LaSAt [R-3m], arsenic-for-sulfur substitution, 1 in 8
functional: DFT (LDA)
computed widest gap near the Fermi level: 1.615 eV
computed gap between filled and empty levels: 0.176 eV

Ba4Hf3O10 [I4/mmm], lead-for-barium substitution (9-fold site), 1 in 8
functional: GW (G0W0 from PBEsol)
computed widest gap near the Fermi level: 4.521 eV
computed gap between filled and empty levels: 4.521 eV

triclinic copper tungstate
functional: r2SCAN0
remark: not the ground state; doubtful
computed widest gap near the Fermi level: 4.391 eV
measured: band gap = 2.3 eV (triclinic, wolframite-related, 300 K, optical absorption)

HgRhF6 [R-3], neutral mercury vacancy, 32-atom cell
functional: r2SCANh
computed widest gap near the Fermi level: 1.166 eV
computed gap between filled and empty levels: 0.086 eV
net spin moment of the cell: 6 μB
largest spin moment on one atom: 0.952 μB

cadmoselite (cadmium selenide), bismuth-for-cadmium substitution, 1 in 18
functional: DFT-r2SCAN
computed widest gap near the Fermi level: 1.248 eV
computed gap between filled and empty levels: 0.000 eV
measured: undoped CdSe (hexagonal, P63mc): band gap = 1.75 eV

In2HfSiO7 [Cm], lead-for-indium substitution, 1 in 6
functional: DFT-r2SCAN
computed widest gap near the Fermi level: 2.051 eV
computed gap between filled and empty levels: 0.406 eV

Ca2OsInO6 [P21/c], neutral Ca-on-In antisite, 40-atom cell
functional: DFT-HSE06
remark: not the ground state
computed widest gap near the Fermi level: 0.736 eV
computed gap between filled and empty levels: 0.239 eV
net spin moment of the cell: 11 μB
largest spin moment on one atom: 1.621 μB

TiMnIrGe [F-43m], neutral antisite germanium on the iridium sublattice, 32-atom cell
functional: DFT-r2SCAN
computed widest gap near the Fermi level: 0.286 eV
computed gap between filled and empty levels: 0.286 eV